Computed values

When the (100) surface of TaNb2Ru5 (Pbam) (13.5 Å film) is calculated with HSE06 hybrid DFT, the computed energy band gap is 0.00 eV.
When the (110) surface of ThNiSi (I41md) (10.0 Å film) is calculated with MS-PBEl, the computed energy band gap is 0.00 eV.
We ran HSE06 hybrid DFT on the InMgScZn(110) surface (F-43m) (7.2 Å thick) and found that its computed energy band gap is 0.00 eV.
We ran HSE06 hybrid DFT on the Ir8Pt(101) surface (I4/mmm) (13.9 Å thick) and found that its computed energy band gap is 0.00 eV.
When LaSe2 (lanthanum diselenide) (Immm) is calculated with evGW@r²SCAN, the computed energy band gap is 2.60 eV. In experiments on LaSe2 (P21/c), the band gap is 1.06 eV (film, optical transmission).
We ran HSE06 hybrid DFT on the (11-20) surface of Ba2MgAu (R3m) (19.0 Å film) and found that its computed energy band gap is 0.00 eV.
When the AuScSn(10-10) surface (P6_3mc) (3.9 Å thick) is calculated with HSE06 hybrid DFT, the computed energy band gap is 0.00 eV.
When the CdSe5Sn4(100) surface (I4/m) (9.3 Å thick) is calculated with HSE06 hybrid DFT (remark: doubtful: the cells may differ in a second way, such as a distortion that only some of them made, so their differences needn't come from the stated change), the computed energy band gap is 1.22 eV.
We ran HSE06 hybrid DFT on the Co4FeNi4(001) surface (I4/mmm) (3.5 Å thick) and found that its computed energy band gap is 0.00 eV.
When MgTa4Rh5 (P4/mmm) is calculated with DFT-LDA, the computed energy band gap is 0.00 eV.
We ran DFT-LDA on the (110) surface of Ag2Cu7 (I4/mmm) (7.7 Å film) and found that its computed energy band gap is 0.00 eV.
We ran TM on the Al4Mo(100) surface (I4/m) (6.5 Å thick) and found that its computed energy band gap is 0.00 eV.